Simulation summary

Task: estimate the LDA (VWN) result for TaNb3S4Se4 [P3m1] (remark: doubtful).
Answer: mean density of states in a window of roughly ±0.4 eV centred on E_F 0.693 states/eV per atom

Q: What does PBE+D3(BJ) give for Mo3TaS8 [P-6m2] (remark: doubtful)?
A: The mean density of states in a window of roughly ±0.4 eV centred on E_F is 0.174 states/eV per atom.

Q: What does DFT-LDA give for W3ZrSe8 [P-6m2]?
A: The mean density of states in a window of roughly ±0.4 eV centred on E_F is 0.197 states/eV per atom.

Q: What does r²SCAN give for ZrTa2Nb3N6 [C2/m] (at 12 GPa)?
A: The mean density of states in a window of roughly ±0.4 eV centred on E_F is 0.398 states/eV per atom.

Q: What does vdW-DF2 give for InBeN [P21/c] (on the lattice of LiBeN)?
A: The mean density of states in a window of roughly ±0.4 eV centred on E_F is 0.133 states/eV per atom.

Q: What does GGA-PBE give for C5Ge2Si5 [Pmm2]?
A: The mean density of states in a window of roughly ±0.4 eV centred on E_F is 0.214 states/eV per atom.

Q: What does DFT-LDA give for Sn2S2SeTe [P3m1] (P3m1 order with 40% unlike pairs)?
A: The mean density of states in a window of roughly ±0.4 eV centred on E_F is 0.270 states/eV per atom.

Task: estimate the PBE+D4 result for B1 InN.
Answer: mean density of states in a window of roughly ±0.4 eV centred on E_F 0.038 states/eV per atom, G_Hill 102.1 GPa, modulus of elasticity (Hill average) 254.8 GPa, Poisson's ratio (Voigt–Reuss–Hill average) 0.248, polycrystalline longitudinal sound velocity 6.056 km s⁻¹ and polycrystalline shear wave velocity 3.507 km s⁻¹

Q: What does r²SCAN give for Ag [I4/mmm]?
A: The mean density of states in a window of roughly ±0.4 eV centred on E_F is 0.268 states/eV per atom.

Task: estimate the vdW-DF2 result for CaHfPd10 [P6/mmm].
Answer: mean density of states in a window of roughly ±0.4 eV centred on E_F 0.719 states/eV per atom

Q: What does rev-vdW-DF2 give for Al4TaC4 [P-3m1]?
A: The mean density of states in a window of roughly ±0.4 eV centred on E_F is 0.110 states/eV per atom.

Q: What does WC give for Pt7Si4 [Imm2] (+1% biaxial strain in the (100) plane, other dimensions held)?
A: The mean density of states in a window of roughly ±0.4 eV centred on E_F is 0.331 states/eV per atom.

Task: estimate the r²SCAN result for Co2Ni3Si10 [Immm] (+1.5% uniaxial strain along [100]) (remark: doubtful: the average over energy may be far from the value at the Fermi level itself, and can even change the other way).
Answer: mean density of states in a window of roughly ±0.4 eV centred on E_F 0.150 states/eV per atom

Q: What does WC give for Pd8Ge3Si [Pmm2]?
A: The mean density of states in a window of roughly ±0.4 eV centred on E_F is 0.453 states/eV per atom.

Q: What does DFT-LDA give for CsMn2P2 [I4/mmm] (spins alternating (100) planes)?
A: The mean density of states in a window of roughly ±0.4 eV centred on E_F is 0.718 states/eV per atom and the largest atomic spin magnetic moment is 2.622 Bohr magnetons.
In experiments on CsMn2P2 (I4/mmm), the ordered moment is 2.94 μB (for Mn, at 3.5 K, by neutron diffraction, on a powder).

Task: estimate the GGA-PBE result for Nb2C [Fd-3m].
Answer: mean density of states in a window of roughly ±0.4 eV centred on E_F 0.723 states/eV per atom

Task: estimate the r²SCAN result for Pb2Si2CGe3 [Cmm2] (on the lattice of Sn2Si2CGe3).
Answer: mean density of states in a window of roughly ±0.4 eV centred on E_F 0.049 states/eV per atom

Q: What does WC give for Zr8Al4CN3 [P-3m1] (on the lattice of Ti8Al4CN3)?
A: The mean density of states in a window of roughly ±0.4 eV centred on E_F is 0.449 states/eV per atom.

Q: What does PW91 give for WS3 [P6/mmm]?
A: The mean density of states in a window of roughly ±0.4 eV centred on E_F is 0.522 states/eV per atom.

Q: What does r²SCAN give for LuPtBi [P42/mmc]?
A: The mean density of states in a window of roughly ±0.4 eV centred on E_F is 0.434 states/eV per atom.

Task: estimate the revTPSS result for HfOs2 [P63/mmc] (+1.5% uniaxial strain along [11-20]).
Answer: mean density of states in a window of roughly ±0.4 eV centred on E_F 0.884 states/eV per atom

Task: estimate the GGA-PBE result for IrCo [R-3m] (-1.2% uniaxial strain along [0001]).
Answer: mean density of states in a window of roughly ±0.4 eV centred on E_F 1.260 states/eV per atom and largest atomic spin magnetic moment 1.459 Bohr magnetons

Task: estimate the LDA (VWN) result for IrNi3Si8 [P4/mmm].
Answer: mean density of states in a window of roughly ±0.4 eV centred on E_F 0.204 states/eV per atom

Q: What does r²SCAN give for VTaO4 [I-4m2] (spins alternating (001) planes) (remark: doubtful)?
A: The mean density of states in a window of roughly ±0.4 eV centred on E_F is 0.236 states/eV per atom.